Simulation summary

With r²SCAN+rVV10, we obtain for Cs2PbMnBr6 in P-3m1 a volume of 35.8 Å³ per atom. Calculations on LiVCoAl in F-43m (-2.4% equibiaxial strain in (001)) with DFT (r2SCAN) yield a volume of 11.4 Å³ per atom. Calculations on Ta2Ru3Al in P4/mmm with DFT (r2SCAN) yield a volume of 14.9 Å³ per atom. With WC, we obtain for trigonal BaSi2 in P-3m1 (+2.4% uniaxial strain along [0001]) a volume of 25.0 Å³ per atom. In the lab, unstrained BaSi2 (P-3m1) shows a volume of 25.20 Å³/atom (diffraction). With PET-MAD-S 1.6 (machine-learned potential), we obtain for ZnCd2C3N6 in C2/m a volume of 12.2 Å³ per atom. Calculations on Pb3ZnSn2Te6 in Amm2 with rev-vdW-DF2 yield a volume of 33.9 Å³ per atom. With DFT (r2SCAN), we obtain for CoNi3S4 in P-43m a volume of 16.4 Å³ per atom. Calculations on Hf3TiGe2 in Fmm2 with WC yield a volume of 18.2 Å³ per atom.